DFT results

Q: What does DFT-HSE06 give for Mo4Pt (space group R-3m) (remark: doubtful: it includes the strain energy of another functional's geometry)?
A: The formation energy from the elements is 0.05 eV per atom.

Task: estimate the DFT-HSE06 result for FeTaO4 (space group I-4m2) (-1.2% biaxial strain in the (001) plane).
Answer: volume 12.2 Å^3/atom

Task: estimate the PET-OMat-S (machine-learned potential) result for anatase (TiO2) ((001) biaxial strain, ε = -1.6%).
Answer: direction-averaged lattice contribution to the thermal conductivity at room temperature 7.810 W m⁻¹ K⁻¹, κ_L (⊥ c, 300 K) 9.487 W m⁻¹ K⁻¹, c-axis lattice thermal conductivity at room temperature 4.456 W m⁻¹ K⁻¹ and orientation-averaged phonon thermal conductivity at room temperature for isotopically pure material 7.829 W m⁻¹ K⁻¹
Measurements on TiO2 (I41/amd) find a thermal conductivity of 13.9 W/(m K) (film, 345 nm, in the basal plane, 295 K, beam-offset time-domain thermoreflectance) and a thermal conductivity of 4.3 W/(m K) (film, 345 nm, along c, 295 K, time-domain thermoreflectance). Measurements on TiO2 (anatase, I41/amd) find a thermal conductivity of 5.7 W/(m K) (300 nm polycrystalline sputtered film, through-thickness, electrical conductivity below 3 S/m, pulsed light heating thermoreflectance).

Q: What does PET-OMat-S (machine-learned potential) give for IrTa2 (space group I4/mcm, no. 140)?
A: The single-crystal elastic constant C44 is 65.21 GPa, the VRH Poisson's ratio is 0.363, the longitudinal wave speed c_L in a polycrystal is 4.344 km/s, the v_t (polycrystal) is 2.012 km/s and the θ_D^el is 259.1 K.

Task: estimate the optB88-vdW result for Ca2Rh3Cu (space group R-3m).
Answer: theoretical electronic band gap 0.00 eV

Q: What does CAM-B3LYP give for Al2InP2Sb (space group Imm2, no. 44) (lattice fixed to that of InAl2P2As)?
A: The theoretical minimum direct energy gap is 3.450 eV.

Q: What does DFT-r2SCAN give for Pd2LaSb (space group R-3m, no. 166)?
A: The crystallographic density D_x is 8.771 g/cc, the mean nearest-neighbour distance is 2.819 angstrom, the lattice constant a is 4.643 angstrom, the lattice constant c is 14.40 angstrom and the ⟨d_NN⟩ (La site, 14-fold coordination) is 3.353 angstrom.

Q: What does DFT-r2SCAN give for Sc2SeS2 (space group Fdd2, no. 43) (remark: doubtful)?
A: The ε_s is 20.4.

Task: estimate the DFT-r2SCAN result for ordered Si0.25Sn0.75O2 (space group C2/m, no. 12).
Answer: polycrystalline shear modulus in the Voigt-Reuss-Hill approximation 116.3 GPa, Young's modulus (Voigt–Reuss–Hill average) 297.3 GPa, VRH Poisson's ratio 0.278, longitudinal wave speed c_L in a polycrystal 7.641 km/s and v_t (polycrystal) 4.236 km/s

Task: estimate the DFT-r2SCAN result for AlCuNi (space group Amm2, no. 38) (remark: without LO-TO splitting).
Answer: ω_max(Γ) 379 cm⁻¹

Q: What does WC give for SnV2 (space group I4/mmm, no. 139)?
A: The density of states within about 0.2 eV of the Fermi energy is 0.699 states/eV per atom and the average electron speed at the Fermi level is 3.162 10⁵ m/s.

Q: What does r2SCAN+SOC give for L10 PtCo (space group P4/mmm, no. 123) (under uniaxial strain of +2.4% in the [110] direction)?
A: The density of states within about 0.2 eV of the Fermi energy is 0.832 states/eV per atom, the largest local magnetic moment (spin contribution) is 2.166 Bohr magnetons and the largest magnitude of the atomic orbital moment μ_L is 0.068 Bohr magnetons.
Measurements on PtCo (P4/mmm) find an ordered moment of 1.7 μB (for Co, on a powder).

Task: estimate the vdW-DF-C09 result for PbMg2H6 (space group P4/mmm).
Answer: formation energy from the elements 0.02 eV per atom

Q: What does MS0 give for GaInCu2S4 (space group I-4, no. 82) (lattice fixed to that of Cu2InGaSe4)?
A: The theoretical electronic band gap is 0.18 eV.

Q: What does DFT-r2SCAN give for 312 MAX phase Ti3C2Ge ((0001) biaxial strain, ε = -1.6%)?
A: The density of states within about 0.4 eV of the Fermi energy is 0.307 states/eV per atom, the strain energy is 8.585 meV per atom and the mean in-plane stress (negative in compression) is -7.098 GPa.

Q: What does DFT-PBEsol give for ReSn4 (space group I4/mmm)?
A: The volume is 24.6 Å^3/atom.